{"compound": "InAgAu4", "space_group": "No. 12", "method": "PBEsol", "volume [Å³/atom]": 17.5}
{"compound": "AlGaNbTi", "space_group": "No. 47", "system": "+2% biaxial strain parallel to (100)", "method": "PBEsol", "volume [Å³/atom]": 15.9}
{"compound": "GaCoCuSc", "space_group": "No. 216", "method": "r2SCAN", "remark": "doubtful: a missing or small moment may come from starting with too little spin, or none", "volume [Å³/atom]": 13.7}
{"compound": "InPtZr", "space_group": "No. 194", "method": "r2SCAN+rVV10", "volume [Å³/atom]": 19.2}
{"compound": "Cs2WO2S2", "space_group": "C2/c", "system": "-1.5% biaxial strain in the (001) plane", "method": "PBEsol", "volume [Å³/atom]": 27.9}
{"compound": "ZrY2N3", "space_group": "No. 164", "system": "P = 8 GPa", "method": "PET-OMAD-S (machine-learned potential)", "volume [Å³/atom]": 12.8}
{"compound": "Zn2Ru4NbGe", "space_group": "No. 123", "method": "r2SCAN", "volume [Å³/atom]": 13.9}
{"compound": "LiKGeCl6", "space_group": "No. 216", "method": "r2SCANh", "volume [Å³/atom]": 24.6}
{"compound": "Ca4AsSbO", "space_group": "No. 107", "system": "-0.8% biaxial strain parallel to (100)", "method": "HSE06", "volume [Å³/atom]": 24.1}
{"compound": "Ir7Rh", "space_group": "No. 225", "method": "PET-OMat-S (machine-learned potential)", "volume [Å³/atom]": 14.4}
{"compound": "GaCoIrSc", "space_group": "No. 216", "method": "r2SCAN", "volume [Å³/atom]": 14.1}
{"compound": "PtZrHfS6", "space_group": "No. 8", "method": "rVV10", "volume [Å³/atom]": 21.7}
{"compound": "In2Al2PAs3", "space_group": "R3m", "method": "GFN1-xTB (tight binding)", "volume [Å³/atom]": 23.9}
{"compound": "HfSSe", "space_group": "P63mc", "method": "r2SCAN+D3(BJ)", "volume [Å³/atom]": 24.0}
{"compound": "Al3In2As3P2", "space_group": "No. 160", "method": "MS-B86bl", "volume [Å³/atom]": 24.4}
{"compound": "Bi4O7", "space_group": "No. 2", "system": "-1% biaxial strain parallel to (001)", "observed": "unstrained Bi4O7 (P-1): volume = 15.47 Å³/atom (diffraction)", "method": "r2SCAN", "volume [Å³/atom]": 15.4}
{"compound": "VZnF6", "space_group": "No. 166", "method": "r2SCAN", "volume [Å³/atom]": 10.8}
{"compound": "Zr2CaSO8", "space_group": "No. 65", "method": "MACE-MPA-0 (machine-learned potential)", "volume [Å³/atom]": 12.0}
{"compound": "Ir7Fe", "space_group": "No. 225", "system": "P = 15 GPa", "method": "r2SCAN", "remark": "not the ground state", "volume [Å³/atom]": 13.5}
{"compound": "AuLaSrSTe2", "space_group": "No. 63", "method": "PET-OMAD-S+D3(BJ) (machine-learned potential)", "volume [Å³/atom]": 26.5}
{"compound": "CoN", "space_group": "F-43m", "method": "LDA", "volume [Å³/atom]": 9.1}
{"compound": "NbV3Ta2", "space_group": "No. 166", "method": "OFR2", "volume [Å³/atom]": 15.6}
{"compound": "YPd", "space_group": "Cmcm", "method": "PBEsol", "volume [Å³/atom]": 21.6}
{"compound": "Sr2CdI6", "space_group": "P-31m", "system": "at 1.5 GPa", "method": "HSE06+D3", "volume [Å³/atom]": 39.7}